* 4H-Ge in P63/mmc, +3% biaxial strain in the (0001) plane: LDA theoretical band gap 0.00 eV
* RbRu2O6 in Fd-3m: PBEsol density of states within about 0.4 eV of the Fermi level 0.730 states/eV per atom
* WSe3 in P-421m, +1.6% biaxial strain in the (001) plane: HSE06 theoretical smallest direct gap 1.080 eV
* beta-Nb2N in P-31m, (0001) biaxial strain, ε = -2.4%: LDA lattice constant a 5.111 Å, lattice constant c 5.030 Å, density 8.749 g/cm³, mean distance to the nearest neighbour 2.116 Å, shortest distance from N to its first shell of neighbours 2.115 Å, longest distance from N to its first shell of neighbours 2.122 Å [experiment: unstrained Nb2N (P-31m): a = 5.267, c = 4.987 Å; unstrained Nb2N (phase not stated): density 8.08 g/cm³]
* MoReS2Se2 in P-6m2: r2SCAN+rVV10 density of states within about 0.2 eV of the Fermi level 0.464 states/eV per atom
* InGaAl2P4 in Pm, +2.25% shear strain between [001] and [100]: PBE energy relative to the unstrained cell 1.216 meV/atom, shear stress 0.796 GPa
* InGa3Al2N6 in Cm: PET-OMAD-S (machine-learned potential) volume 11.7 Å³/atom
* zinc-blende GaAs in F-43m, +3% uniaxial strain along [110], other dimensions held: PBE energy relative to the unstrained cell 7.467 meV/atom, uniaxial stress, positive in tension 3.269 GPa
* SnSi4Ge5 in R3m, +1% biaxial strain in the (0001) plane: PBEsol density of states within about 0.2 eV of the Fermi level 0.059 states/eV per atom, energy relative to the unstrained cell 1.900 meV/atom, mean in-plane stress, positive in tension 1.511 GPa
* ZrVSiN in R3m: MACE-MPA-0 (machine-learned potential) shear modulus (Hill average) 37.02 GPa, Young's modulus (Hill average) 101.0 GPa, elastic constant C11 171.2 GPa, elastic constant C12 88.61 GPa, elastic constant C13 112.7 GPa, elastic constant C33 149.9 GPa
* Hf3NbTi2C6 in C2/m: PET-MAD-S 1.6 (machine-learned potential) shear modulus (Hill average) 178.7 GPa, Young's modulus (Hill average) 427.1 GPa, Poisson's ratio (Hill average) 0.195, longitudinal speed of sound in a polycrystal 7.016 km/s, transverse speed of sound in a polycrystal 4.318 km/s, elastic Debye temperature 628.5 K
* ordered In0.5Al0.5Sb in P-4m2, uniaxial strain ε = -0.5% along [100]: PBE theoretical band gap 0.32 eV
* Cd3Sc2SiO8 in Cm, lattice fixed to that of Cd3Ga2SiO8: r²SCAN electron effective mass 0.40 m_e
* Ta3WMo4N4 in P4mm, (001) biaxial strain, ε = -0.75%: PET-MAD-S 1.6 (machine-learned potential) volume 12.1 Å³/atom
* K2RuCl3Br3 in R3m, (0001) biaxial strain, ε = +2%: PET-OMat-S (machine-learned potential) volume 30.9 Å³/atom
* Zr2VC in P63/mmc: SevenNet-0 (machine-learned potential) (remark: without LO-TO splitting) highest zone-center phonon 565 cm-1